Simulation summary

ordered In1.5Ga0.5O3 [R3], biaxial ε_∥ = -1.6%, (0001) plane by MACE-MPA-0 (machine-learned potential) => volume 12.1 Å³ per atom
GeC [P63/mmc], at 1.5 GPa by LDA => lowest optical phonon at the zone centre (negative if imaginary) 28.92 cm⁻¹
GaB2N2P [Amm2] by HSE06 => calculated smallest direct gap 1.680 eV
ordered Sn0.75Si0.25O2 [R-3], biaxial ε_∥ = +1.5%, (10-10) plane by rigid-ion Morse (force field) => volume 10.5 Å³ per atom
PtPdSi2 [Pmn21], -4.5% uniaxial strain along [100], other dimensions held by r2SCAN => density of states within about 0.2 eV of the Fermi level 0.258 states/eV per atom, uniaxial stress, positive in tension -11.05 GPa
ordered Ta0.5Nb0.5MoAs2 [Pm], biaxial ε_∥ = -2.4%, (001) plane by PET-OMat-S (machine-learned potential) => energy relative to the unstrained cell 13.68 meV/atom, mean in-plane stress, positive in tension -5.247 GPa
ordered IrNi3Ge0.5Si1.5 [Pm] by SevenNet-l3i5 (machine-learned potential) => lowest optical phonon at the zone centre (negative if imaginary) 69.27 cm⁻¹
HfTiIr2Si4 [Pm], -3% uniaxial strain along [010] by PBEsol => volume 14.4 Å³ per atom
ordered In0.25Ga0.75Te [P3m1] by HSE06 => calculated smallest direct gap 1.007 eV
In1 Li2 Pd1 [F-43m] by revPBE => calculated band gap 0.00 eV
SrSn3O4 [Cm] by r2SCAN+rVV10 => calculated band gap 0.92 eV
Al4 Ga1 In1 Sb6 [P3m1] by PBEsol => calculated band gap 0.25 eV
SnCdSe2 [P4/mmm], +2.4% uniaxial strain along [001] by PBE (remark: doubtful) => mean Fermi velocity 6.573 10⁵ m/s
Ge1 Hf1 O8 Zr2 [P2/m] by PBE => density 6.382 g/cm³, mean distance to the nearest neighbour 2.021 Å, lattice constant a 4.784 Å, lattice constant b 3.188 Å, lattice constant c 9.581 Å, β of the conventional cell 91.03 °
Br1 O3 Rb1 [R3m] by PET-OMAD-S (machine-learned potential) => lowest optical phonon at the zone centre (negative if imaginary) 71.84 cm⁻¹
N3 Nb2 Ta1 [Immm] by PBEsol => formation energy -1.37 eV per atom
Al6 As2 C3 [R-3m] by PBE+D3(BJ) (remark: doubtful: it includes the strain energy of another functional's geometry) => formation energy -0.02 eV per atom
Al2 As1 Ga4 P5 [Pmm2] by GW (G0W0@PBE) => calculated smallest direct gap 2.117 eV
In2AlGaSe2Te2, sheet by PBE => hole mass (harmonic mean over directions) 0.233 m_e
Na9 Sn4 [Cmcm] by PET-MAD-S 1.6 (machine-learned potential) => volume 27.8 Å³ per atom; vs experimental value: volume 28.99 Å³/atom (diffraction)
ordered Hg0.5Zn0.5S [R3m] by PBE => elastic constant C33 110.7 GPa, elastic constant C44 19.91 GPa, Poisson's ratio (Hill average) 0.335, longitudinal speed of sound in a polycrystal 3.855 km/s, transverse speed of sound in a polycrystal 1.920 km/s, elastic Debye temperature 224.3 K
ordered Mg0.2Zn0.8S0.6Se0.4 [R3m] by PET-MAD-S 1.6+D3(BJ) (machine-learned potential) => elastic constant C44 23.50 GPa, Poisson's ratio (Hill average) 0.316, longitudinal speed of sound in a polycrystal 4.996 km/s, transverse speed of sound in a polycrystal 2.591 km/s, elastic Debye temperature 312.5 K
Sb4Se3Te3 [Pmn21] by r2SCAN+D3(BJ) => calculated smallest direct gap 0.570 eV
Se6 Sn1 Te2 W3 [Pm] by PBE+D3(BJ) => density of states within about 0.4 eV of the Fermi level 0.262 states/eV per atom